Al4Ag (R-3m), -2% [11-20] uniaxial strain
functional: PET-OMAD-S (machine-learned potential)
remark: without LO-TO splitting
highest-frequency Γ mode without LO–TO splitting: 317 1/cm

L12 Ir3Nb, +0.75% biaxial strain parallel to (001)
functional: HSE
calculated band gap: 0.0 eV

Sr3CaZn2N3Cl3 (Cm)
functional: HSE
remark: doubtful: it includes the strain energy of another functional's geometry
ΔH_mix relative to SrCaNCl (R3m) and SrZnNCl (R3m): -55.75 meV per atom

hexagonal BN, +3.6% [1-100] uniaxial strain
functional: rev-vdW-DF2
cell volume per atom: 9 A^3/atom
experiment: unstrained BN (P63/mmc): volume 9.04 Å³/atom (diffraction)

CdGePSb (I2_12_12_1), using the CdGePAs cell parameters
functional: GGA-PBEsol
remark: without LO-TO splitting
highest-frequency Γ mode without LO–TO splitting: 386 1/cm

AgTi2 (I4/mmm), +1% [100] uniaxial strain
functional: EAM (force field)
E_strained − E_unstrained: 0.566 meV per atom
σ (uniaxial, tension positive): 0.846 GPa

VKBrCl5 (Imm2)
functional: SCAN
calculated band gap: 0.6 eV

ordered CdSn0.5Si0.5P2 (I-4)
functional: GGA-PBEsol
bulk modulus: 73 GPa

TlPtHfLi (F-43m)
functional: HSE
calculated direct gap Eg,dir: 2.210 eV

CaMg2VO4 (Cmmm)
functional: r²SCAN-L
remark: not the ground state; doubtful: it includes the strain energy of another functional's geometry
ΔH_mix relative to Mg3VO4 (Cmmm) and Ca3VO4 (Cmmm): 72.80 meV per atom

AlZn2PdY (Imm2)
functional: GGA-PBEsol
electronic density of states near the Fermi level (within about 0.2 eV): 0.500 states/eV per atom
Hill-averaged shear modulus GH: 24.22 GPa
modulus of elasticity (Hill average): 67.04 GPa
Voigt-Reuss-Hill Poisson ratio ν_VRH: 0.384
polycrystalline longitudinal elastic wave velocity vl: 4.421 km/s
speed of sound (shear waves, polycrystal): 1.917 km/s

AlAuTa2 (P4/mmm)
functional: HSEsol
calculated band gap: 0.0 eV

MgAl3 (Pm-3m), on the lattice of MgGa3
functional: AM05
electronic density of states near the Fermi level (within about 0.2 eV): 0.347 states/eV per atom

SnMnSrSb (Cmcm)
functional: MACE-MPA-0 (machine-learned potential)
remark: doubtful: it relaxed to a cell whose proportions differ from the given one's by over 8%
Debye characteristic temperature from elastic data: 187.6 K

Ta2ZnO6 (P4_2/mnm), +3% [001] uniaxial strain
functional: r²SCAN
a-axis lattice constant: 4.690 Å
unit cell dimension c: 9.465 Å
ρ: 8.349 g/cc
average distance from each atom to its closest neighbor: 1.991 Å
distance from oxygen to the closest atom in its first coordination shell: 1.972 Å
longest O–X distance (X = first-shell neighbor): 2.165 Å

TiGe (P4/mmm)
functional: optB88-vdW
cell volume per atom: 16 A^3/atom

PtHfSSe3 (P3m1)
functional: rVV10
heat of formation: -0.9 eV atom⁻¹

CaRbH2F (P4/mmm), +1.6% uniaxial deformation along [100], cell otherwise fixed
functional: LDA
E_strained − E_unstrained: 0.991 meV per atom
σ (uniaxial, tension positive): 1.189 GPa

LaYSi2 (Amm2)
functional: GGA-PBEsol
cell volume per atom: 23 A^3/atom

AuTi3 (P4/mmm)
functional: HSE12s
softest optical mode frequency at q = 0 (negative if unstable): 103.5 1/cm

H2InCl5 (P1)
functional: LDA
remark: doubtful: it includes the strain energy of another functional's geometry
heat of formation: -0.9 eV atom⁻¹

LuMgNO (P4/mmm)
functional: PET-OMat-S (machine-learned potential)
softest optical mode frequency at q = 0 (negative if unstable): 124.1 1/cm

HfSc2Te4 (Cmmm)
functional: SevenNet-0 (machine-learned potential)
remark: without LO-TO splitting
highest-frequency Γ mode without LO–TO splitting: 202 1/cm

Pb3Sn2Se6 (C2), using the Sn2Ge3Se6 cell parameters
functional: PET-MAD-S 1.6 (machine-learned potential)
remark: without LO-TO splitting
highest-frequency Γ mode without LO–TO splitting: 190 1/cm